Simulation summary

Mn3AlB2 in P6_3/mmc, hexagonal by PBE => volume 11 Å³ per atom
Fe7Co in Im-3m, cubic by EAM (force field) => volume 12 Å³ per atom
ZrS2 in P-3m1 by PBE+D3(BJ) => volume 22 Å³ per atom
Nb6CP5 in P2/m, monoclinic, under 6 GPa by CHGNet 0.3.0 (machine-learned potential) => volume 15 Å³ per atom
zinc-blende Sn0.5Ge0.5, under 4 GPa by LDA => volume 26 Å³ per atom
Hf5N5O2 in C2/m, -1.5% uniaxial strain along [010] by vdW-DF2 => volume 12 Å³ per atom
FeTaP2I2 in P-6m2 by PBE+D3(BJ) => volume 20 Å³ per atom
Si3Ge5 in Pm by PBE => volume 22 Å³ per atom
Pb3Si5 in Pmm2, orthorhombic, -1% strain applied along the [100] axis by PBEsol => volume 26 Å³ per atom
In2GaTe2Se in Immm, orthorhombic, -1.5% strain applied along the [010] axis by PET-MAD-S 1.6 (machine-learned potential) => volume 27 Å³ per atom
wurtzite copper(I) chloride, (0001) in-plane biaxial strain of -0.5% by SevenNet-l3i5 (machine-learned potential) => volume 20 Å³ per atom; vs experiment: unstrained CuCl (P63mc): volume 21.25 Å³/atom (diffraction)
Hf3NbO8 in Pm-3m, -1.5% biaxial strain in the (001) plane by r²SCAN => volume 10 Å³ per atom